Computed values

[DFT (LDA)] Sc2InN3 in Immm, #71, (001) slab, film thickness 9.6 Å: computed min. direct gap = 0.682 eV
[DFT-r2SCAN] SrCl2 in Pnnm, (100) surface, 16.5 Å film: computed E_gap = 5.7 eV [experiment: bulk SrCl2 (Fm-3m): band gap 7.5 eV (Cl K and L2)]
[DFT-r2SCAN] Hf2NbCN2 in P3m1, #156, substitutional molybdenum on the hafnium site (next to 6 N), site fraction 1/8: lattice parameter a = 3.194 Å, c = 7.770 Å, average distance from the dopant site to its 6 nearest neighbors = 2.295 Å, per-atom volume change ΔV/V_0 = -0.745 %
[DFT-r2SCAN] GaInAsBi in P3m1, #156, (11-20) slab, film thickness 4.3 Å: valence band maximum below the vacuum level = 5.1 eV
[DFT-HSE06] Ge3Si in P3m1, #156, (11-20) slab, 5.9 Å slab, dangling bonds saturated with H: computed min. direct gap = 3.062 eV
[DFT (LDA)] NbSSe in P-3m1, #164, freestanding sheet, 1-layer (remark: doubtful): workfunction = 6.0 eV
[DFT-PBEsol] YIn2Cu3O6 in C2/m, #12, (010) slab, film thickness 5.1 Å: valence band maximum below the vacuum level = 4.8 eV
[DFT-r2SCAN] Hg2Zn3S5 in R3m, #160, (11-20) slab, film thickness 3.9 Å: electron affinity = 3.8 eV
[DFT-PBE] Sb4SeTe5 in C2/m, #12, (010) slab, film thickness 4.2 Å: electron affinity = 3.4 eV
[CHGNet 0.3.0+D3(BJ) (machine-learned potential)] GeSiO4 in P-42_1m, #113: atomic volume = 9 Å^3/atom
[HSE06@PBE] monoclinic AlGaO3: computed E_gap = 4.8 eV [experiment: AlGaO3 (alloy, R-3c): band gap 6.45 eV (film, XPS energy-loss onset)]
[DFT-PBE] Y2TaNbO8 in C2, #5, neutral niobium on the yttrium site (site 2 of 2), 24-atom supercell, referenced to the pure elements: defect formation energy = 5.5 eV
[vdW-DF-cx] gamma-TiCu in P4/nmm: density of states within about 0.4 eV of the Fermi energy = 0.588 states/eV per atom
[HSE06@PBE] stishovite (SiO2) in P42/mnm, (100) surface, 12.6 Å film: electron affinity = 3.3 eV [experiment: SiO2 (amorphous): electron affinity 0.9 eV (300 K, approximate)]
[DFT-PBEsol] ZrHf2TiN4 in Cm: atomic volume = 11 Å^3/atom
[PBE+SOC] tellurium, slab cut parallel to the (001) plane, thickness of about 10 Å, with substitution of the outermost Te by S (remark: doubtful): density of states within about 0.2 eV of the Fermi energy = 1.023 states/eV per atom
[DFT-PBE] L10 NiZn in P4/mmm, neutral Ni vacancy, 32-atom cell: density of states within about 0.4 eV of the Fermi energy = 0.409 states/eV per atom
[DFT-PBE] GeHf2O6 in C222, #21 (remark: doubtful: it includes the strain energy of another functional's geometry): ΔH_f = -2.6 eV atom⁻¹
[DFT-PBEsol] CdSiCS in P3m1, (11-20) surface, 10.0 Å film: surface energy = 0.4 J/m^2
[rev-vdW-DF2] AlB2-type TaB2 in P6/mmm, (11-20) surface, 4.6 Å film: workfunction = 5.4 eV [experiment: TaB2 (P6/mmm): work function 4.09 eV (298 K)]
[DFT-PBEsol] HfWO4 in Cmmm, #65, (010) slab, film thickness 6.9 Å: surface energy = 1.0 J/m^2
[DFT-PBE] Ge3Si3N8 in R3, #146, neutral native silicon interstitial, 28-atom supercell, referenced to the pure elements (remark: doubtful: it includes the strain energy of another functional's geometry): defect formation energy = 6.8 eV
[DFT (LDA)] rock salt scandium antimonide in Fm-3m, #225, (001) slab, film thickness 11.5 Å: density of states within about 0.2 eV of the Fermi energy = 0.199 states/eV per atom
[r2SCAN+rVV10] MoSSe in C2/m, #12, freestanding sheet, 1-layer: electron affinity = 4.0 eV